Calculated properties

compound; space group; case; method; calculated electronic band gap [eV]; lab value
paraelectric LiTaO3; -; +3% biaxial strain in the (0001) plane; PBEsol; 3.10; unstrained LiTaO3 (R3c): band gap = 4.7 eV
epsilon-TaN; P-62m; -; revPBE; 0.00; band gap = 0 eV (ε, hexagonal, a metal, no gap)
cubic CsPbCl3; Pm-3m; -; GW (G0W0@PBE); 3.53; -
Ti8Al4CN3; P2/m; -; PBE; 0.00; -
WMoO6; P4/mmm; at 8 GPa; PBEsol; 0.00; -
Al3GaO6; R3; -; HSE06@PBE; 6.98; Al3GaO6 (alloy, R-3c): band gap = 7.88 eV (film, XPS energy-loss onset)
Ga4P3As; R-3m; on the lattice of In4P3As; RPBE; 0.00; GaP0.75As0.25 (alloy, F-43m): band gap = 2.12 eV (300 K, indirect, single-crystal epitaxial film, optical measurement)
TiRuIrAl; P4mm; -1% uniaxial strain along [110]; HSE06; 0.00; -
InAlPBi; R3m; -4.5% biaxial strain in the (0001) plane; PBE; 0.00; -
Cs2ClI; R-3m; -; HSE06@PBE; 5.17; -
Na3Pb2; C2/m; -; LDA; 0.00; -
InAlPSb; Pmm2; -1.2% uniaxial strain along [001]; HSE06@PBE; 0.90; -